Computed values

1. GaO3Y (space group Pm-3m): WC reciprocal of the direction-averaged inverse hole effective mass 0.769 m_e
2. Cd3Hg2S6Zn (space group P3m1): MACE-MPA-0 (machine-learned potential) bulk elastic modulus 51 GPa
3. Nb8Au (space group I4/mmm): r2SCAN bulk elastic modulus 182 GPa
4. BaGe3Te4 (space group Pm): PBEsol formation enthalpy -0.45 eV/atom
5. NbO4Sc (space group Cmmm), -0.8% strain applied along the [100] axis: r2SCAN average volume per atom 12.0 Å³ per atom
6. BaGa2Se2Te2 (space group Cccm): PBEsol calculated band-gap energy 0.95 eV
7. Cd5S7TeZn3 (space group Cm): r2SCAN average electron effective mass 0.16 m_e
8. SrTiH4 (space group R-3m): r2SCAN (remark: without LO-TO splitting) maximum zone-center phonon frequency (no LO-TO splitting) 1505 cm⁻¹
9. CuHf5Mn4 (space group P4/mmm), +1.2% strain applied along the [110] axis: SOGGA magnetization M 0.20 μB/atom
10. Ba3SrGe2O8 (space group Amm2), +3% shear strain between [100] and [010]: r2SCAN average electron effective mass 0.43 m_e
11. CrVO4-type GaPO4 (space group Cmcm): r2SCAN average volume per atom 10.3 Å³ per atom [experimental value: GaPO4 (P3121): volume = 12.74 Å³/atom (293 K, diffraction)]
12. MgSnBr6 (space group R-3): SevenNet-0 (machine-learned potential) formation enthalpy -1.00 eV/atom
13. Cu7Rh (space group Fm-3m), (001) biaxial strain, ε = +1%: PBEsol average volume per atom 11.8 Å³ per atom
14. AsCd2Cl (space group R3m): PBEsol lowest optical phonon frequency at Γ (imaginary shown as negative) 27.72 cm⁻¹
15. S8Sn2TaZr (space group P2/m), (100) biaxial strain, ε = +2.4%: optB88-vdW calculated band-gap energy 0.00 eV
16. LuNaTe2 (space group P63/mmc): PBEsol average volume per atom 30.2 Å³ per atom